Simulation summary

low quartz (SiO2); PET-OMAD-S (machine-learned potential) (remark: without LO-TO splitting); highest zone-center phonon 1124 cm⁻¹; vs expt.: highest zone-centre phonon = 1157 cm⁻¹ (1.5 K, infrared reflectivity fit)
orthorhombic Co2C (Pnnm), uniaxial [100] strain of -1.2%; MACE-MPA-0 (machine-learned potential) (remark: without LO-TO splitting); highest zone-center phonon 502 cm⁻¹
hexagonal Ti2S (P63/mmc), in the Hf2S lattice; PET-OMAD-S (machine-learned potential) (remark: without LO-TO splitting); highest zone-center phonon 250 cm⁻¹
tetragonal Ga2CoNb (P4/mmm), in the VCoGa2 lattice; DFT (r2SCAN) (remark: without LO-TO splitting); highest zone-center phonon 301 cm⁻¹
brookite (TiO2), sheared by +2.25% between the [100] and [001] axes; rigid-ion Morse (force field) (remark: without LO-TO splitting); highest zone-center phonon 864 cm⁻¹; vs expt.: unstrained TiO2 (rutile, P42/mnm): highest zone-centre phonon = 826 cm⁻¹ (single crystal, B2g mode)
trigonal Al2LaSi2 (P-3m1), +2% (0001) biaxial strain; hybrid DFT (HSE06) (remark: without LO-TO splitting); highest zone-center phonon 355 cm⁻¹
rhombohedral NbScP2 (R-3m); MACE-MPA-0 (machine-learned potential) (remark: without LO-TO splitting); highest zone-center phonon 350 cm⁻¹
monoclinic Al3GaAs3Sb (Cm), -1.5% (100) biaxial strain; DFT (r2SCAN) (remark: without LO-TO splitting); highest zone-center phonon 368 cm⁻¹